## Fe6CoPt (Amm2, orthorhombic)
SCAN results
magnetic moment: 2.4 μB/atom

## Zr3CN2 (P-3m1, trigonal), under biaxial strain of +0.75% in the (11-20) plane
DFT-PBEsol results
unit-cell parameter a: 3.267 angstrom
cell parameter along the c axis: 7.996 angstrom
D_calc: 7.091 g cm⁻³
mean distance to the closest neighbouring atom: 2.285 angstrom
d_min(N–first shell): 2.276 angstrom
maximum distance from N to its first-shell neighbors: 2.348 angstrom

## ordered Zr0.5Ti0.5O2 (Pmmm, orthorhombic), +2% [001] uniaxial strain
DFT-HSE06 results
calculated lowest direct bandgap: 3.376 eV
measured: unstrained Zr0.5Ti0.5O2 (alloy, Pbcn): band gap 3.65 eV (diffuse reflectance at room temperature)

## rock-salt NbC (Fm-3m)
DFT-PBEsol results
formation energy: -0.6 eV/atom
measured: formation enthalpy -134.9 kJ/mol (298 K)